First-principles data

Mg+Mo co-substituted rocksalt AlN (cation-site fractions: 12.5% Mg, 4.17% Mo) (σ = 0, single SQS configuration, Al40Mg6Mo2N48) was studied in r2SCAN+rVV10 (remark: not checked against measurements), where its cell length a equals 4.087 angstrom.

polar orthorhombic (Pca21) HfO2 with Sc on 18.8% of the cation sites and compensating vacancies on 4.69% of the O sites (σ = 0, single SQS configuration, Hf26Sc6O61) was studied in LDA (remark: not checked against measurements; the polar phase is strongly distorted; a more distorted form of the stress-free polar phase is lower), where its cell length a equals 5.099 angstrom, its lattice constant b equals 4.993 angstrom and its c-axis length equals 5.012 angstrom.

cobalt metal (space group P63/mmc, no. 194) (P = 4 GPa, hydrostatic and constant) was studied in RPBE, where its cell length a equals 2.500 angstrom and its unit cell dimension c equals 4.043 angstrom.

Within r²SCAN, BaCu6As2 (space group P4/mmm) is found to have a cell length a of 4.155 angstrom and a unit cell dimension c of 8.809 angstrom.

Within LDA, wurtzite ZnO alloyed with Mg at 33.3% of the cation sites ((0001) growth plane, +2% biaxial strain, disorder represented by a single quasi-random Zn32Mg16O48 supercell) (remark: not checked against measurements) is found to have a cell length a of 3.269 angstrom and a c-axis length of 4.993 angstrom.

perovskite SrHfO3 with 1 Al for Hf and 1 F for O in 8 formula units (lowest arrangement found, stress-free, space group P1, pseudocubic axes a ≤ b ≤ c) was studied in GGA-PBEsol (remark: not checked against measurements), where its a-axis length equals 4.037 angstrom, its lattice parameter b equals 4.040 angstrom, its cell length c equals 4.055 angstrom, its V/Z equals 66.12 Å³, its mean metal–anion–metal bridging angle between octahedra equals 158.5 degrees and its largest cell-angle deviation Δθ_max from 90° equals 0.1 degrees.

Within LDA, Ge-doped rutile TiO2 (6 Ge replacing Ti in 8 formula units) (single quasirandom supercell relaxed to zero stress, Imm2, referred to the ideal rutile cell with a ≤ b) (remark: not checked against measurements) is found to have an a-axis length of 4.423 angstrom, a lattice parameter b of 4.423 angstrom, a cell length c of 2.891 angstrom and a V/Z of 28.28 Å³.

Within r²SCAN, Mg+Nb co-substituted rocksalt GaN (cation-site fractions: 25% Mg, 12.5% Nb) (σ = 0, single SQS configuration, Ga30Mg12Nb6N48) (remark: not checked against measurements) is found to have a cell length a of 4.290 angstrom.

As measured, PbCaLi (P-6m2) has a = 4.933, c = 10.99 Å (293 K, diffraction). PbCaLi (space group P-6m2, no. 187) was studied in r²SCAN, where its cell length a equals 4.947 angstrom and its unit cell dimension c equals 10.955 angstrom.

(Zn, Zr)-codoped w-AlN with Zn on 8.33% and Zr on 8.33% of cation sites ((0001) growth plane, -1% biaxial strain, disorder represented by a single quasi-random Al40Zn4Zr4N48 supercell) was studied in r2SCAN+rVV10 (remark: not checked against measurements), where its cell length a equals 3.133 angstrom and its c-axis length equals 5.048 angstrom.

Within r2SCAN+rVV10, ZrO2, polar orthorhombic phase (Pca21) ((111)-oriented film, 0% biaxial strain) (remark: not checked against measurements) is found to have a cell length a of 5.271 angstrom, a lattice constant b of 5.061 angstrom and a c-axis length of 5.083 angstrom.

wurtzite GaN alloyed with Lu at 33.3% of the cation sites ((0001) growth plane, 0% biaxial strain, disorder represented by a single quasi-random Ga32Lu16N48 supercell) was studied in LDA (remark: not checked against measurements), where its cell length a equals 3.327 angstrom and its c-axis length equals 5.216 angstrom.

Mg+Si co-substituted rocksalt GaN (cation-site fractions: 12.5% Mg, 12.5% Si) (σ = 0, single SQS configuration, Ga36Mg6Si6N48) was studied in LDA (remark: not checked against measurements), where its cell length a equals 4.161 angstrom.

Within LDA, wurtzite GaN with Mg on 8.33% of the cation sites and Hf on 8.33% of the cation sites ((0001) film at 0% biaxial strain, one quasi-random Ga40Mg4Hf4N48 cell) (remark: not checked against measurements) is found to have a cell length a of 3.203 angstrom and a c-axis length of 5.153 angstrom.

polar orthorhombic (Pca21) HfO2 with Fe on 18.8% of the cation sites and compensating vacancies on 4.69% of the O sites (σ = 0, single SQS configuration, Hf26Fe6O61) was studied in LDA (remark: not checked against measurements), where its cell length a equals 5.133 angstrom, its lattice constant b equals 4.958 angstrom and its c-axis length equals 4.984 angstrom.

perovskite SrTiO3 with 6 Zr for Ti in 8 formula units (one quasi-random cell, stress-free, space group P21, pseudocubic axes a ≤ b ≤ c) was studied in GGA-PBEsol (remark: not checked against measurements), where its a-axis length equals 4.038 angstrom, its lattice parameter b equals 4.042 angstrom, its cell length c equals 4.055 angstrom, its V/Z equals 66.19 Å³, its mean metal–anion–metal bridging angle between octahedra equals 158.1 degrees and its largest cell-angle deviation Δθ_max from 90° equals 0.2 degrees.

a (110)-stacked superlattice of MgO and BeO, both in the sodium chloride structure (4/2 periodicity in cation planes, mechanically free, P21 space group, pseudocubic axes chosen so that a ≤ b) was studied in r2SCAN+rVV10 (remark: not checked against measurements), where its a-axis length equals 3.907 angstrom, its lattice parameter b equals 4.257 angstrom, its cell length c equals 4.317 angstrom, its V/Z equals 17.92 Å³ and its largest cell-angle deviation Δθ_max from 90° equals 3.3 degrees.

Within GGA-PBEsol, zb-ZnO:Mg with Mg on 58.3% of cation sites (σ = 0, single SQS configuration, Mg28Zn20O48) (remark: not checked against measurements) is found to have a cell length a of 4.559 angstrom.

perovskite SrHfO3 ((001) film at -3% biaxial strain, space group I4/mcm, pseudocubic axes a ≤ b) was studied in GGA-PBEsol (remark: not checked against measurements; its symmetry isn't settled), where its a-axis length equals 3.949 angstrom, its lattice parameter b equals 3.949 angstrom, its cell length c equals 4.188 angstrom, its V/Z equals 65.32 Å³ and its mean metal–anion–metal bridging angle between octahedra equals 160.4 degrees.

perovskite SrTiO3 with 1 Sr replaced by Cd in a supercell of 4 formula units (stress-free, space group Cm, pseudocubic axes a ≤ b ≤ c) was studied in r2SCAN+rVV10 (remark: not checked against measurements), where its a-axis length equals 3.856 angstrom, its lattice parameter b equals 3.868 angstrom, its cell length c equals 3.891 angstrom, its V/Z equals 58.04 Å³ and its mean metal–anion–metal bridging angle between octahedra equals 162.0 degrees.

Within GGA-PBEsol, a (111) superlattice of perovskite SrTiO3 and CaZrO3 (2 and 2 cation planes in turn, stress-free, space group R3, pseudocubic axes a ≤ b ≤ c) (remark: not checked against measurements) is found to have an a-axis length of 3.969 angstrom, a lattice parameter b of 3.969 angstrom, a cell length c of 3.969 angstrom, a V/Z of 62.51 Å³, a mean metal–anion–metal bridging angle between octahedra of 156.0 degrees and a largest cell-angle deviation Δθ_max from 90° of 0.8 degrees.

Within GGA-PBEsol, anatase TiO2 co-doped with 1 In and 1 P on Ti sites per 8 formula units (most stable of the configurations considered, cell and ions relaxed without stress, Cm (No. 8), a ≤ b along the ideal anatase axes) (remark: not checked against measurements) is found to have an a-axis length of 3.649 angstrom, a lattice parameter b of 3.775 angstrom, a cell length c of 10.016 angstrom, a V/Z of 34.49 Å³ and a largest cell-angle deviation Δθ_max from 90° of 0.3 degrees.

Within GGA-PBEsol, Al0.67Sc0.33N with 8.33% cation-site B doping in the layered-hexagonal (h-BN-type) phase, layers held planar (epitaxially strained to the (0001) plane of the wurtzite phase at -2% biaxial strain, single Al28Sc16B4N48 SQS) (remark: not checked against measurements) is found to have a cell length a of 3.187 angstrom and a c-axis length of 4.691 angstrom.

Al/V co-substituted rutile TiO2 (1 Al and 1 V per 16 f.u., each replacing one Ti) (minimum-energy configuration among those examined, no residual stress, sp. gr. Cm, rutile parent-cell axes (a ≤ b)) was studied in LDA (remark: not checked against measurements), where its a-axis length equals 4.542 angstrom, its lattice parameter b equals 4.542 angstrom, its cell length c equals 2.908 angstrom, its V/Z equals 29.99 Å³ and its largest cell-angle deviation Δθ_max from 90° equals 0.4 degrees.

Hf0.5Zr0.5O2, polar orthorhombic phase (Pca21) ((001) growth plane, -3% biaxial strain, disorder represented by a single quasi-random Hf16Zr16O64 supercell) was studied in r2SCAN+rVV10 (remark: not checked against measurements), where its cell length a equals 5.093 angstrom, its lattice constant b equals 4.889 angstrom and its c-axis length equals 5.169 angstrom.

(Ca, Si)-codoped w-GaN with Ca on 8.33% and Si on 8.33% of cation sites ((0001) growth plane, +2% biaxial strain, disorder represented by a single quasi-random Ga40Ca4Si4N48 supercell) was studied in r²SCAN (remark: not checked against measurements), where its cell length a equals 3.273 angstrom and its c-axis length equals 5.159 angstrom.

perovskite SrTiO3 with 1 Ti replaced by Zr in a supercell of 4 formula units ((111)-oriented P1 film, misfit strain um = -2%, pseudocubic lattice vectors ordered a ≤ b ≤ c) was studied in GGA-PBEsol (remark: not checked against measurements; for one orientation of the dopants), where its a-axis length equals 3.895 angstrom, its lattice parameter b equals 3.908 angstrom, its cell length c equals 3.938 angstrom, its V/Z equals 59.89 Å³, its mean metal–anion–metal bridging angle between octahedra equals 165.2 degrees and its largest cell-angle deviation Δθ_max from 90° equals 1.6 degrees.

Experimentally, CoTe2 (P-3m1) has a = 3.784, c = 5.403 Å (CdI2 type). Within r²SCAN, cobalt ditelluride (space group P-3m1, no. 164) (remark: without dispersion, so weakly bound layers or chains may lie too far apart) is found to have a cell length a of 3.763 angstrom and a unit cell dimension c of 5.673 angstrom.

Sr4Ti3O10 in the Ruddlesden-Popper structure ((001)-oriented film under +0.5% biaxial strain, space group I4/mmm, axes of the ideal Ruddlesden-Popper cell with a ≤ b) was studied in r2SCAN+rVV10 (remark: not checked against measurements), where its a-axis length equals 3.913 angstrom, its lattice parameter b equals 3.913 angstrom, its cell length c equals 27.985 angstrom, its V/Z equals 214.23 Å³ and its mean metal–anion–metal bridging angle between octahedra equals 178.9 degrees.

(Li, Ga)-codoped w-ZnO with Li on 8.33% and Ga on 8.33% of cation sites (σ = 0, single SQS configuration, Zn40Li4Ga4O48) was studied in HSE (remark: not checked against measurements), where its cell length a equals 3.240 angstrom and its c-axis length equals 5.190 angstrom.

wurtzite Al0.75Sc0.25N with Ge on 6.25% of the cation sites and compensating vacancies on 2.08% of the cation sites (stress-free, one quasi-random Al32Sc12Ge3N48 cell) was studied in HSE (remark: not checked against measurements), where its cell length a equals 3.226 angstrom and its c-axis length equals 5.014 angstrom.

Within LDA, Al0.75Sc0.25N with 12.5% cation-site Lu doping in the layered-hexagonal (h-BN-type) phase, layers held planar (σ = 0, single SQS configuration, Al30Sc12Lu6N48) (remark: not checked against measurements) is found to have a cell length a of 3.447 angstrom and a c-axis length of 4.290 angstrom.